Calculated properties

We ran r2SCAN meta-GGA on Ag$_{3}$Br$_{2}$F$_{6}$Tc (C2/m) and found that its T$_{C}$ is 85 K, its spin wave stiffness parameter D$_{sw}$ is 233 meV Å² and its exchange stiffness constant A$_{ex}$ is 0.87 pJ/m.
We ran r2SCAN meta-GGA on Cr2ZrO7 (Pnnm) and found that its T$_{C}$ is 29 K.
When AgIO$_{6}$Rh (P-31c) is calculated with r2SCAN meta-GGA, the T$_{C}$ is 97 K, the spin wave stiffness parameter D$_{sw}$ is 164 meV Å² and the exchange stiffness constant A$_{ex}$ is 0.55 pJ/m.
We ran r2SCAN meta-GGA on T-Al$_{18}$Mg$_{3}$Mn$_{2}$ and found that its T$_{C}$ is 308 K, its magnetic transition temperature from mean-field theory (MFT) is 446 K, its paramagnetic Curie temperature θ$_{p}$ is 446 K and its energy span of the magnon dispersion is 197 meV.
When Ba$_{4}$Bi$_{3}$FeO$_{12}$ (Im-3m) is calculated with r2SCAN meta-GGA, the T$_{C}$ is 282 K, the spin wave stiffness parameter D$_{sw}$ is 480 meV Å² and the exchange stiffness constant A$_{ex}$ is 2.5 pJ/m.
When TiTa14Cr (Cmmm) is calculated with r2SCAN meta-GGA, the T$_{C}$ is 119 K, the magnetic transition temperature from mean-field theory (MFT) is 157 K, the paramagnetic Curie temperature θ$_{p}$ is 157 K and the energy span of the magnon dispersion is 62 meV.
When FeMnO$_{5}$Y (Pbam) is calculated with r2SCAN meta-GGA, the T$_{C}$ is 144 K, the magnetic transition temperature from mean-field theory (MFT) is 295 K and the energy span of the magnon dispersion is 69 meV.
When CoPt$_{3}$Y$_{4}$ (Pmm2) is calculated with r2SCAN meta-GGA, the T$_{C}$ is 314 K.
When Ir$_{4}$Ni (I4/m) is calculated with r2SCAN meta-GGA, the T$_{C}$ is 205 K, the magnetic transition temperature from mean-field theory (MFT) is 225 K, the paramagnetic Curie temperature θ$_{p}$ is 225 K and the energy span of the magnon dispersion is 141 meV.
We ran r2SCAN meta-GGA on Hf3Zr3CoGa2 (P-62m) and found that its T$_{C}$ is 9.2 K and its paramagnetic Curie temperature θ$_{p}$ is 10 K.
When LaCo (R-3m) is calculated with r2SCAN meta-GGA, the T$_{C}$ is 1270 K.
When GaSb$_{2}$Sc$_{6}$ (P-62m) is calculated with r2SCAN meta-GGA, the T$_{C}$ is 536 K, the spin wave stiffness parameter D$_{sw}$ is 514 meV Å² and the exchange stiffness constant A$_{ex}$ is 5.9 pJ/m.
Experiment gives La2MgIrO6 (P21/c) a Curie-Weiss temperature of -19 K (from the magnetic susceptibility, on a polycrystal). We ran r2SCAN meta-GGA on La2MgIrO6 (R-3) and found that its T$_{C}$ is 40 K, its magnetic transition temperature from mean-field theory (MFT) is 52 K, its paramagnetic Curie temperature θ$_{p}$ is 52 K, its energy span of the magnon dispersion is 44 meV, its spin wave stiffness parameter D$_{sw}$ is 126 meV Å² and its exchange stiffness constant A$_{ex}$ is 0.41 pJ/m.
We ran r2SCAN meta-GGA on B$_{6}$Ni$_{21}$Sc$_{2}$ (Fm-3m) and found that its T$_{C}$ is 33 K and its energy span of the magnon dispersion is 33 meV.
We ran r2SCAN meta-GGA on BaNiS$_{3}$Ti (Cmcm) and found that its T$_{C}$ is 31 K, its spin wave stiffness parameter D$_{sw}$ is 614 meV Å² and its exchange stiffness constant A$_{ex}$ is 0.20 pJ/m.
When Sc4FeAg3 (P4/mmm) is calculated with r2SCAN meta-GGA, the T$_{C}$ is 708 K, the magnetic transition temperature from mean-field theory (MFT) is 1100 K, the paramagnetic Curie temperature θ$_{p}$ is 1100 K and the energy span of the magnon dispersion is 437 meV.
When LaNiP$_{2}$Ru (I-4m2) is calculated with r2SCAN meta-GGA, the T$_{C}$ is 91 K, the spin wave stiffness parameter D$_{sw}$ is 606 meV Å² and the exchange stiffness constant A$_{ex}$ is 1.6 pJ/m.
In the lab, La2NiMnO6 (B-site ordered perovskite) shows a Curie temperature of 280 K. When lanthanum nickel manganite (Fm-3m) is calculated with r2SCAN meta-GGA, the T$_{C}$ is 315 K, the magnetic transition temperature from mean-field theory (MFT) is 526 K, the spin wave stiffness parameter D$_{sw}$ is 113 meV Å² and the exchange stiffness constant A$_{ex}$ is 2.0 pJ/m.
We ran r2SCAN meta-GGA on Hf$_{4}$MnRu$_{3}$ (Pmmm) and found that its T$_{C}$ is 15 K, its magnetic transition temperature from mean-field theory (MFT) is 22 K, its paramagnetic Curie temperature θ$_{p}$ is 22 K, its energy span of the magnon dispersion is 158 meV, its spin wave stiffness parameter D$_{sw}$ is 341 meV Å² and its exchange stiffness constant A$_{ex}$ is 0.10 pJ/m.
When vanadyl difluoride (P1) is calculated with r²SCAN+U, the T$_{C}$ is 17 K.
We ran r2SCAN meta-GGA on Hf2Co2In (Immm) and found that its T$_{C}$ is 142 K, its spin wave stiffness parameter D$_{sw}$ is 453 meV Å² and its exchange stiffness constant A$_{ex}$ is 3.3 pJ/m.
When Bi$_{2}$Ga$_{2}$La$_{5}$ (Cmce) is calculated with r2SCAN meta-GGA, the T$_{C}$ is 80 K, the magnetic transition temperature from mean-field theory (MFT) is 92 K, the paramagnetic Curie temperature θ$_{p}$ is 92 K and the energy span of the magnon dispersion is 57 meV.
When K3Mn2O8 (R-3m) is calculated with r2SCAN meta-GGA, the T$_{C}$ is 63 K, the spin wave stiffness parameter D$_{sw}$ is 323 meV Å² and the exchange stiffness constant A$_{ex}$ is 0.65 pJ/m.
When F$_{2}$MnSb (R-3m) is calculated with r2SCAN meta-GGA, the T$_{C}$ is 12 K, the magnetic transition temperature from mean-field theory (MFT) is 21 K, the paramagnetic Curie temperature θ$_{p}$ is 21 K and the energy span of the magnon dispersion is 3.1 meV.